Calculations on Pb4Sn2Sb2O13 [Imm2] with optB88-vdW yield a volume of 15.1 Å³/atom.
Calculations on GeSi3O8 [C2] (-2% biaxial strain in the (001) plane) with PBEsol yield a volume of 14.0 Å³/atom.
With MACE-MPA-0 (machine-learned potential), we obtain for BaPbTi2O6 [Pmm2] (remark: doubtful: it relaxed to a cell whose proportions differ from the given one's by over 8%) a volume of 13.9 Å³/atom.
Calculations on orthorhombic V3WO8 [Cmmm, #65] with PET-OMat-S (machine-learned potential) yield a volume of 11.0 Å³/atom.
With PBEsol, we obtain for trigonal ordered CuS0.5Se0.25Te0.25 [P3m1, #156] a volume of 19.2 Å³/atom.
Calculations on tetragonal titanyl chloride (TiOCl2) [P4/mmm, #123] with PET-OMat-S (machine-learned potential) yield a volume of 22.0 Å³/atom.
Calculations on Zr3TiN4 [R-3m] (-3% biaxial strain in the (0001) plane) with PBEsol yield a volume of 10.8 Å³/atom.
Calculations on tetragonal HgCuAs [P4/nmm, #129] (under 6 GPa) with PBEsol yield a volume of 16.8 Å³/atom.
Calculations on Y2InN3 [P-3m1] (-1% uniaxial strain along [0001]) with PBE yield a volume of 14.1 Å³/atom.
With PBEsol, we obtain for orthorhombic ordered Ba0.5Sr0.5ZrO3 [Cmmm, #65] a volume of 14.2 Å³/atom.
Calculations on trigonal HfSTe [P-3m1, #164] with vdW-DF yield a volume of 29.0 Å³/atom.
Calculations on cubic Nb3As [Pm-3n, #223] with PBEsol yield a volume of 16.4 Å³/atom. In the lab, Nb3As (P42/n) shows a volume of 17.22 Å³/atom (diffraction).
With PBEsol+D3, we obtain for orthorhombic ordered Ga0.5Al0.5As [Pmn21, #31] a volume of 22.6 Å³/atom.
With AM05, we obtain for PbS [P63mc] a volume of 31.8 Å³/atom. In the lab, PbS (Fm-3m) shows a volume of 25.98 Å³/atom (200 K, diffraction).
With PET-OMat-S (machine-learned potential), we obtain for cubic rubidium hexafluoronickelate(IV) (Rb2NiF6) [Fm-3m, #225] a volume of 17.6 Å³/atom. Measurements on it find a volume of 16.83 Å³/atom (diffraction).
Calculations on rock-salt lanthanum monoselenide [Fm-3m, #225] with PET-OMAD-S (machine-learned potential) yield a volume of 27.3 Å³/atom. As measured, LaSe (Fm-3m) has a volume of 27.65 Å³/atom (diffraction).
Calculations on rhombohedral BePbSTe [R3m, #160] with PET-OMAD-S (machine-learned potential) yield a volume of 22.4 Å³/atom.
With PET-OMAD-S+D3(BJ) (machine-learned potential), we obtain for tetragonal mercury indium sulfide (HgIn2S4) [P-42m, #111] a volume of 24.1 Å³/atom. As measured, HgIn2S4 (Fd-3m) has a volume of 22.57 Å³/atom (diffraction).
Calculations on NiCu2Al [F-43m] (at 3 GPa) with rVV10 yield a volume of 12.0 Å³/atom.
Calculations on Lu [P63/mmc] with r²SCAN yield a volume of 29.2 Å³/atom. In experiments on Lu (P63/mmc), the volume is 29.50 Å³/atom (diffraction).
Calculations on orthorhombic ordered TiGa0.5Al0.5 [Cmmm, #65] (uniaxially strained by +0.75% along [010]) with PET-OMat-S (machine-learned potential) yield a volume of 16.0 Å³/atom.
With PBE, we obtain for tetragonal SrPbNb2O6 [P4/mmm, #123] (uniaxially strained by -2% along [001]) a volume of 13.4 Å³/atom.
Calculations on tetragonal Hf2Si3N5 [I4/mmm, #139] with PBEsol yield a volume of 10.2 Å³/atom.
Calculations on rhombohedral InAlO3 [R3c, #161] ((0001) in-plane biaxial strain of +1.5%) with SevenNet-0 (machine-learned potential) yield a volume of 10.8 Å³/atom.
Calculations on trigonal WPtSe2Te2 [P3m1, #156] with r²SCAN+D3(BJ) yield a volume of 23.4 Å³/atom.
Calculations on cubic TaVCo4 [F-43m, #216] (uniaxially strained by -3.6% along [001]) with CHGNet 0.3.0 (machine-learned potential) yield a volume of 12.0 Å³/atom.
With r²SCAN, we obtain for hexagonal TaSnS2 [P63/mmc, #194] ((0001) in-plane biaxial strain of -1%) a volume of 20.6 Å³/atom. In the lab, unstrained TaSnS2 (P63/mmc) shows a volume of 20.49 Å³/atom (diffraction).
Calculations on α-quartz silica [P3221, #154] with PET-OMAD-S (machine-learned potential) yield a volume of 12.9 Å³/atom. In experiments on it, the volume is 12.56 Å³/atom (diffraction).
With GFN1-xTB (tight binding), we obtain for c-titanium disulfide ((001) in-plane biaxial strain of +1.5%) a volume of 19.1 Å³/atom. As measured, unstrained TiS2 (C2/m) has a volume of 39.12 Å³/atom (diffraction).
Calculations on MnCoSn2 [Fm-3m] with PET-OMat-S (machine-learned potential) (remark: not the ground state) yield a volume of 15.5 Å³/atom.
Calculations on rhombohedral ordered AlTe0.5Se0.5 [R3m, #160] with RPBE+D3 yield a volume of 28.6 Å³/atom.
With PBEsol+D3(BJ), we obtain for tetragonal InHF2 [P4/mmm, #123] ((001) in-plane biaxial strain of -1.6%) a volume of 15.6 Å³/atom.